When WMo₃Se₃S₃Te₂ [Pm, monoclinic] (biaxial ε∥ = +3%, (001) plane) is calculated with HSE06@PBE, the theoretical band gap is 0.64 eV.
We ran DFT (PBEsol) on Cu₃PS₄ [Pmn2₁, orthorhombic] and found that its formation energy is -0.34 eV per atom.
When HfVMn [Imma, orthorhombic] (+2% axial strain in the [001] direction) is calculated with LAK, the density of states within about 0.2 eV of the Fermi level is 0.489 states/eV per atom.
When lonsdaleite Ge is calculated with GFN1-xTB (tight binding), the volume is 24.3 Å³ per atom. As measured, Ge (Fd-3m) has a volume of 22.64 Å³/atom (298 K, diffraction).
We ran DFT (PBEsol) on SrGa₂PbO₆ [R3̄, rhombohedral] (under 3 GPa) (remark: doubtful) and found that its hole mass (harmonic mean over directions) is 2.346 m_e.
We ran SevenNet-0 (machine-learned potential) on NbCu [R3̄m, rhombohedral] and found that its lowest optical phonon at the zone centre (negative if imaginary) is 81.62 cm⁻¹.
We ran HSE06@PBE on Ca₂ZnMoO₆ [I4/m, tetragonal] and found that its theoretical smallest direct gap is 4.205 eV.
When Cd6S4SeTe [P3m1] is calculated with PET-MAD-S 1.6 (machine-learned potential), the elastic constant C44 is 13.14 GPa, the Poisson's ratio (Hill average) is 0.368, the longitudinal speed of sound in a polycrystal is 3.803 km/s, the transverse speed of sound in a polycrystal is 1.735 km/s and the elastic Debye temperature is 193.2 K.